CaLi2Zn2 (space group I4/mmm, tetragonal), in the unit cell of CaCu2Zn2 by HSE06 (remark: without LO-TO splitting) -> maximum zone-center phonon frequency (no LO-TO splitting) 416 cm^-1
Cd4MgSe2Te3 (space group Imm2, orthorhombic) by PET-OMat-S (machine-learned potential) (remark: without LO-TO splitting) -> maximum zone-center phonon frequency (no LO-TO splitting) 270 cm^-1
WMo3S8 (space group P-6m2, hexagonal), +2.25% shear deformation between [1-100] and [0001] by r2SCAN+D3(BJ) (remark: without LO-TO splitting) -> maximum zone-center phonon frequency (no LO-TO splitting) 476 cm^-1
Sr3PbSe4 (space group P4/mmm, tetragonal), (001) biaxial strain, ε = +0.5% by PBEsol (remark: without LO-TO splitting) -> maximum zone-center phonon frequency (no LO-TO splitting) 157 cm^-1
AlIn3P2AsSb (space group P1, triclinic) by HSE06 (remark: without LO-TO splitting) -> maximum zone-center phonon frequency (no LO-TO splitting) 408 cm^-1
Y3Sc2GaN6 (space group P4/mmm, tetragonal) by PET-MAD-S 1.6 (machine-learned potential) (remark: without LO-TO splitting) -> maximum zone-center phonon frequency (no LO-TO splitting) 678 cm^-1
InSbS4 (space group I-4) by PBEsol (remark: without LO-TO splitting) -> maximum zone-center phonon frequency (no LO-TO splitting) 362 cm^-1
SiC (space group Cm), at 3 GPa by PET-OMAD-S (machine-learned potential) (remark: without LO-TO splitting) -> maximum zone-center phonon frequency (no LO-TO splitting) 1075 cm^-1; vs measured: SiC (3C (zinc blende), F-43m) at ambient pressure: highest zone-centre phonon 797.5 cm⁻¹ (292 K, FTIR reflectance)
KPbSeI (space group R3m, rhombohedral) by r²SCAN (remark: without LO-TO splitting) -> maximum zone-center phonon frequency (no LO-TO splitting) 137 cm^-1
InAlS3 (space group Cc) by PBEsol (remark: without LO-TO splitting) -> maximum zone-center phonon frequency (no LO-TO splitting) 487 cm^-1
Pt5Cu (space group Cmmm, orthorhombic) by EAM (force field) (remark: without LO-TO splitting) -> maximum zone-center phonon frequency (no LO-TO splitting) 194 cm^-1
AlB2-type titanium diboride (space group P6/mmm, hexagonal), under uniaxial strain of -2.25% in the [11-20] direction, other dimensions fixed by HSE06 (remark: without LO-TO splitting) -> maximum zone-center phonon frequency (no LO-TO splitting) 990 cm^-1
InGaTe2 (space group P3m1, trigonal) by rVV10 (remark: without LO-TO splitting) -> maximum zone-center phonon frequency (no LO-TO splitting) 228 cm^-1
Cu2STe (space group R3m) by PBEsol (remark: without LO-TO splitting) -> maximum zone-center phonon frequency (no LO-TO splitting) 331 cm^-1
BaZnCu2P2 (space group P-3m1, trigonal) by HSE06 (remark: without LO-TO splitting) -> maximum zone-center phonon frequency (no LO-TO splitting) 284 cm^-1
AlGa2PAs2 (space group I-4m2, tetragonal), uniaxial strain ε = +1% along [100] by PBEsol (remark: without LO-TO splitting) -> maximum zone-center phonon frequency (no LO-TO splitting) 383 cm^-1
ZnAlAsSe (space group R3m) by PET-OMAD-S (machine-learned potential) (remark: without LO-TO splitting) -> maximum zone-center phonon frequency (no LO-TO splitting) 364 cm^-1
strontium disulfide (space group Immm, orthorhombic), in the unit cell of BaS2 by r²SCAN (remark: without LO-TO splitting) -> maximum zone-center phonon frequency (no LO-TO splitting) 468 cm^-1; vs measured: SrS2 (C2/c): highest zone-centre phonon 474 cm⁻¹ (nanostructure, Raman)
TeCl3 (space group Cm, monoclinic), pressurized to 6 GPa by rVV10 (remark: without LO-TO splitting) -> maximum zone-center phonon frequency (no LO-TO splitting) 314 cm^-1
NaLiTa2S4 (space group P-3m1, trigonal), (0001) biaxial strain, ε∥ = -1.5%, ε⊥ = 0 by PET-OMAD-S (machine-learned potential) (remark: without LO-TO splitting) -> maximum zone-center phonon frequency (no LO-TO splitting) 391 cm^-1
delta-AuSn (space group P63/mmc), -1.2% biaxial strain in the (0001) plane by PET-OMat-S (machine-learned potential) (remark: without LO-TO splitting) -> maximum zone-center phonon frequency (no LO-TO splitting) 146 cm^-1
Mg4SSeTe2 (space group R3m, rhombohedral) by r²SCAN (remark: without LO-TO splitting) -> maximum zone-center phonon frequency (no LO-TO splitting) 361 cm^-1
SrTiF5 (space group C2/c, monoclinic), pressurized to 6 GPa by r²SCAN (remark: without LO-TO splitting) -> maximum zone-center phonon frequency (no LO-TO splitting) 609 cm^-1
MgWRh2 (space group P4/mmm), +3% biaxial strain in the (100) plane by r²SCAN (remark: without LO-TO splitting) -> maximum zone-center phonon frequency (no LO-TO splitting) 250 cm^-1
Cd5OTe4 (space group I-4m2, tetragonal) by r²SCAN (remark: without LO-TO splitting) -> maximum zone-center phonon frequency (no LO-TO splitting) 282 cm^-1
Bi3AlO (space group Pm-3m, cubic) by HSE06 (remark: without LO-TO splitting) -> maximum zone-center phonon frequency (no LO-TO splitting) 120 cm^-1
iridium dinitride (space group P21/c, monoclinic), (010) biaxial strain, ε = -2.4% by HSE06 (remark: without LO-TO splitting) -> maximum zone-center phonon frequency (no LO-TO splitting) 1043 cm^-1
BeZn2STe2 (space group P63mc, hexagonal), (11-20) biaxial strain, ε = +3% by PET-OMAD-S (machine-learned potential) (remark: without LO-TO splitting) -> maximum zone-center phonon frequency (no LO-TO splitting) 536 cm^-1
Ba2Nb2O7 (space group C2/m, monoclinic), pressurized to 4 GPa by r²SCAN (remark: without LO-TO splitting) -> maximum zone-center phonon frequency (no LO-TO splitting) 880 cm^-1
Co3PdMn4 (space group Im-3m, cubic) by r²SCAN (remark: without LO-TO splitting) -> maximum zone-center phonon frequency (no LO-TO splitting) 315 cm^-1
Hf2RuRh (space group Fm-3m) by r²SCAN (remark: without LO-TO splitting) -> maximum zone-center phonon frequency (no LO-TO splitting) 171 cm^-1
NbNi2 (space group P6/mmm, hexagonal) by PBEsol (remark: without LO-TO splitting) -> maximum zone-center phonon frequency (no LO-TO splitting) 278 cm^-1